Computed values

## Sr2SeH2 (I4/mmm), +6.75% shear strain between [110] and [001]
PBE0 results
computed energy gap: 3.82 eV

## Al3Ba2Si (P-6m2), at the lattice parameters of Ba2Ga3Si
HSE results
electronic density of states near the Fermi level (within about 0.2 eV): 0.498 states/eV per atom

## Au4MnHf (P4/mmm), at 16 GPa
GGA-PBEsol results
volume: 15.8 Å^3/atom

## D03 AlCu3, +2% strain along [001], no Poisson relaxation
LDA results
lowest zone-center optical phonon frequency (negative if imaginary): 156.2 cm⁻¹

## Cd3Pt2Sr (P6/mmm)
HSE results
bulk elastic modulus: 79 GPa

## LiCa2NSe (P4/mmm)
PET-MAD-S 1.6+D3(BJ) (machine-learned potential) results
volume: 18.1 Å^3/atom

## Zn2Sc (Fd-3m)
r²SCAN results
λ_e-ph: 0.428
mean free path of electrons at 300 K: 4.375 nm

## Ca2Ga3Al (Cm)
GGA-PBEsol results
lowest zone-center optical phonon frequency (negative if imaginary): 100.5 cm⁻¹

## SiO2 (P6322), +1.6% uniaxial strain along [0001]
AM05 results
volume: 15.3 Å^3/atom
experiment: unstrained SiO2 (P3121): volume = 12.56 Å³/atom (diffraction)

## CsO4Br (F-43m)
SevenNet-l3i5 (machine-learned potential) results
longitudinal sound velocity v_l (polycrystalline): 2.007 km s⁻¹
transverse sound velocity v_t of the polycrystalline aggregate: 0.962 km s⁻¹
Debye characteristic temperature from elastic data: 110.7 K

## Ti2Ta4C3 (P31m)
SevenNet-l3i5 (machine-learned potential) results
remark: doubtful: the cell is unstable against strain in DFT
C44: 71.15 GPa
Poisson's ratio (Hill): 0.317
longitudinal sound velocity v_l (polycrystalline): 5.290 km s⁻¹
transverse sound velocity v_t of the polycrystalline aggregate: 2.738 km s⁻¹
Debye characteristic temperature from elastic data: 380.4 K

## NiCoFe4B4 (C2/m)
HSE03 results
net spin moment: 1.37 μB per atom

## YTlSSe (P-6m2), -2.4% uniaxial strain along [0001]
PET-MAD-S 1.6 (machine-learned potential) results
lowest zone-center optical phonon frequency (negative if imaginary): 34.37 cm⁻¹

## V2NbHfC4 (P2/m)
PET-OMat-S (machine-learned potential) results
Voigt–Reuss–Hill shear modulus: 167.4 GPa
polycrystalline Young's modulus (Hill): 412.5 GPa
Poisson's ratio (Hill): 0.232
longitudinal sound velocity v_l (polycrystalline): 7.578 km s⁻¹
transverse sound velocity v_t of the polycrystalline aggregate: 4.477 km s⁻¹
Debye characteristic temperature from elastic data: 675.0 K

## GaAgGeSe4 (I-4)
GGA-PBEsol results
computed energy gap: 1.04 eV
experiment: Ag0.5Ga0.5Ge0.5Se2 (alloy, I-42d): band gap = 2.01 eV (UV-Vis diffuse reflectance)

## Sr4PbTe3Se2 (Cm)
HSE12s results
remark: doubtful: it includes the strain energy of another functional's geometry
mixing enthalpy with respect to I4/m Sr4PbSe5 and I4/m Sr4PbTe5: 18.29 meV per atom

## Al2Ti3 (R-3m)
HSE results
remark: doubtful: it includes the strain energy of another functional's geometry
enthalpy of formation: -0.39 eV per atom

## Na2Rb2SeTe (P4mm)
MGGAC results
average electron effective mass: 0.30 m_0

## Cd2Zn2SeS3 (P1)
HSE results
a: 3.881 Å
lattice parameter b: 6.384 Å
c lattice constant: 7.376 Å
ρ_calc: 4.867 g/cm^3
average nearest-neighbor distance: 2.419 Å

## AlMoSi (Fdd2)
optB88-vdW results
enthalpy of formation: -0.30 eV per atom

## In2Cu2Sb (P-3m1)
r²SCAN results
ρ_calc: 7.660 g/cm^3
average nearest-neighbor distance: 2.711 Å
a: 4.282 Å
c lattice constant: 6.531 Å
Cu-site bond length averaged over the 7 nearest neighbours: 2.762 Å

## Ba4SeSH4 (Cmmm)
AFQMC results
atomization energy per atom: 3.515 eV per atom

## Al3NiSc3Si2 (P-62m)
GGA-PBEsol results
C33: 204.9 GPa
C44: 109.9 GPa
Poisson's ratio (Hill): 0.203
longitudinal sound velocity v_l (polycrystalline): 7.740 km s⁻¹
transverse sound velocity v_t of the polycrystalline aggregate: 4.725 km s⁻¹
Debye characteristic temperature from elastic data: 614.6 K

## Mg2AgInSe4 (I-42m), at 2 GPa
GGA-PBEsol results
volume: 25.7 Å^3/atom